Simulation summary

Al2CTe in R3m by r2SCAN+SOC (remark: doubtful: it includes the strain energy of another functional's geometry) => formation enthalpy -0.1 eV/atom
AlIn2GaTe4 in I222 by GGA-PBEsol => formation enthalpy -0.2 eV/atom
MgCdCl4 in P2/c by MACE-MPA-0+D3(BJ) (machine-learned potential) => formation enthalpy -1.7 eV/atom
Ti4AuZn in C2/m by r²SCAN (remark: doubtful: it includes the strain energy of another functional's geometry) => formation enthalpy -0.3 eV/atom
HfTaN2 in P-6m2 by PET-OMat-S (machine-learned potential) => formation enthalpy -1.4 eV/atom
FeB-type ZrGe by LDA => formation enthalpy -0.9 eV/atom
Mg6AlSn in P-6m2 by GGA-PBE => formation enthalpy -0.1 eV/atom
Sn2GeSiO8 in C2/m by LDA => formation enthalpy -2.2 eV/atom
NiSi2 in Fm-3m by PET-OMat-S (machine-learned potential) => formation enthalpy -0.3 eV/atom; vs experiment: formation enthalpy = -87 kJ/mol
Hg2Zn2Se2TeS in R3m by PET-OMAD-S (machine-learned potential) => formation enthalpy -0.4 eV/atom
HfNbSe4 in P2/m, atomically thin sheet, 1 layer by r²SCAN (remark: doubtful: it includes the strain energy of another functional's geometry) => formation enthalpy -1.2 eV/atom
CdZn2O3 in R3 by SevenNet-0 (machine-learned potential) => formation enthalpy -1.3 eV/atom
SnPbSi2Ge4 in I-4 by r²SCAN => formation enthalpy 0.1 eV/atom
CsKGe2I6 in R3m by r²SCAN => formation enthalpy -1.0 eV/atom
Ir2MoWO10 in Cm by revPBE (remark: doubtful: it includes the strain energy of another functional's geometry) => formation enthalpy -1.2 eV/atom
TaW3GeSi7 in Cm by SevenNet-l3i5 (machine-learned potential) => formation enthalpy -0.3 eV/atom
Ge2SSe in Pmc2_1 by PET-OMAD-S (machine-learned potential) (remark: doubtful: it includes the strain energy of another functional's geometry) => formation enthalpy -0.3 eV/atom
In3NAs2 in P3m1 by PET-OMat-S (machine-learned potential) => formation enthalpy 0.1 eV/atom
WGeSi in Cm by MACE-MPA-0 (machine-learned potential) => formation enthalpy -0.1 eV/atom
chalcopyrite CuInS2 in I-42d by PET-OMat-S (machine-learned potential) => formation enthalpy -0.5 eV/atom; vs experiment: formation enthalpy = -221.7 kJ/mol
Cd2AsP3 in C2 by LDA => formation enthalpy -0.1 eV/atom
LaAu in Cmcm by LDA (remark: doubtful: it includes the strain energy of another functional's geometry) => formation enthalpy -0.8 eV/atom
RbAlO2 in Pna2_1 by r²SCAN (remark: doubtful: it includes the strain energy of another functional's geometry) => formation enthalpy -2.8 eV/atom
SnGeSi2O8 in C2 by r²SCAN => formation enthalpy -2.3 eV/atom
TiMoN2 in P-3m1 by GGA-PBE (remark: doubtful: it includes the strain energy of another functional's geometry) => formation enthalpy -1.0 eV/atom
CdAl2SO3 in R-3m by MACE-MPA-0 (machine-learned potential) => formation enthalpy -2.0 eV/atom
CaHgF4 in Cmmm by PET-MAD-S 1.6 (machine-learned potential) => formation enthalpy -2.9 eV/atom
In5GaAl2P8 in Amm2 by PET-OMat-S (machine-learned potential) => formation enthalpy -0.3 eV/atom
Ca2In in Pnma by WC (remark: doubtful: it includes the strain energy of another functional's geometry) => formation enthalpy -0.4 eV/atom
BaAu2PbO4 in C2/m by revPBE (remark: doubtful: it includes the strain energy of another functional's geometry) => formation enthalpy -1.0 eV/atom
InAlO3 in R3c by GGA-PBEsol => formation enthalpy -2.3 eV/atom
KNaTaNbO6 in Pmmm by GGA-PBEsol => formation enthalpy -2.7 eV/atom